As₄Ga₃In₄Sb₃ (R3m, rhombohedral); hybrid DFT (HSE06); calculated band gap E_g: 0.0 eV
AlGa₃Se₆ (P1, triclinic); hybrid DFT (HSE06); calculated band gap E_g: 2.1 eV
As₃Cd₂P (C2, monoclinic); GW (G0W0 from PBE); calculated band gap E_g: 0.8 eV
AlGaTi₁₀ (C2/m, monoclinic); TM; calculated band gap E_g: 0.0 eV
Al₃AsSb₂ (P3m1, trigonal), biaxially strained by -0.8% in the (0001) plane; Hartree-Fock; calculated band gap E_g: 6.4 eV
LiS₂Y (I4₁/amd, tetragonal); hybrid DFT (HSE06); calculated band gap E_g: 2.9 eV
Ru (Cmcm); DFT (r2SCAN); calculated band gap E_g: 0.0 eV [experiment: Ru (P63/mmc): band gap 0 eV (a metal, no gap)]
CuAu-type copper indium sulfide, biaxially strained by +2% in the (100) plane; hybrid DFT (HSE06); calculated band gap E_g: 1.1 eV [experiment: unstrained CuInS2 (chalcopyrite, I-42d): band gap 1.5 eV]
CaMoN₂ (P6₃/mmc, hexagonal); hybrid DFT (HSE06); calculated band gap E_g: 0.5 eV
GaPtSr (P6̄m2, hexagonal); vdW-DF-C09; calculated band gap E_g: 0.0 eV
Bi₃S₃SbTe₃ (Pm, monoclinic); DFT (LDA); calculated band gap E_g: 0.4 eV
SnWMoS6 (Cm), +2% uniaxial strain along [010]; DFT (LDA); calculated band gap E_g: 0.3 eV